Computed values

## H₂As₂ZrO₆ in P-3m1, on the lattice of H2P2ZrO6
HSE06+D3 results
⟨d_NN⟩: 1.631 Å
average As-site bond length (4 nearest neighbors): 1.615 Å

## LaPd₂In in R-3m
HISS results
elastic stiffness c13: 52.99 GPa
elastic stiffness c33: 100.4 GPa
elastic stiffness c44: 27.82 GPa
Voigt-Reuss-Hill Poisson ratio ν_VRH: 0.324
aggregate compressional wave velocity V_P: 3.779 km/s
polycrystalline transverse sound velocity: 1.930 km/s

## LaAu₂ZnSi₂ in P-3m1
PBEsol results
product of resistivity and electron mean free path along the c direction: 13.75 10⁻¹⁶ Ω m²

## 1T-NbTe₂ in P-3m1, +2.25% uniaxial strain along [11-20]
rVV10 results
V/N: 28.2 Å³ per atom
experimental value: unstrained NbTe2 (C2/m): volume = 26.20 Å³/atom (diffraction)

## RaSrSe₂ in R-3m
PBEsol results
static ε_r: 12.8

## NiRu in P4/mmm, on the lattice of NiPt
PBEsol results
minimum optical phonon frequency ω_min at the Γ point (imaginary modes negative): 163.0 cm-1

## Y₂AlSi₂ in Immm, +0.5% biaxial strain in the (001) plane
r2SCAN results
minimum optical phonon frequency ω_min at the Γ point (imaginary modes negative): 140.9 cm-1

## CaHgI₂ in R-3m
HSE06 results
calculated band gap: 4.06 eV